Computed values

According to HSE12, Ir_Ge in cristobalite-type germanium(IV) oxide in P4_12_12 (1 out of 8) has a calculated widest gap in the density of states around EF of 3.238 eV, a calculated energy gap between occupied and unoccupied states of 3.238 eV, a total magnetic moment per cell of 3 Bohr magnetons and a largest local magnetic moment (spin contribution) of 1.956 Bohr magnetons. As measured, undoped GeO2 (rutile, P42/mnm) has a band gap of 4.68 eV.
At the PBEsol level, a neutral Hf-on-Ti antisite (next to 8 Ge and 4 Ti) in HfTi3Ge4 in Pmmm (32-atom cell) shows a N(E) within ~0.4 eV of EF of 0.576 states/eV per atom.
At the MACE-MPA-0 (machine-learned potential) level, Bi_Si in pentaniobium trisilicide (Nb5Si3) in P6_3/mcm (1 out of 12) shows a substitution energy E_sub of 2.68 eV.
At the PBEsol level, Sc2TiGa9 in P4/mmm shows a N(E) within ~0.4 eV of EF of 0.399 states/eV per atom.
According to SevenNet-l3i5 (machine-learned potential), Ag2AuVSe4 in P-42m (remark: doubtful: the cell and its end members may not have kept one structure) has an Au3VSe4–Ag3VSe4 mixing energy (P-43m endmembers as reference) of -3.569 meV/atom.
At the MGGAC level, a sheet of RhTeBr in P3m1 (layer count 3) shows a calculated smallest valence-to-conduction band gap at the same k-point of 0.985 eV.
According to r2SCAN, a neutral In-on-Ga antisite (site 1 of 5) in a sheet of InGa5TeSe5 (36-atom cell) (remark: doubtful) has an electron affinity (EA) of 3.82 eV.
At the r2SCAN level, elemental ruthenium (Ru) shows an average volume per atom of 13.5 Å³ per atom. Experimentally, it has a volume of 13.55 Å³/atom (diffraction).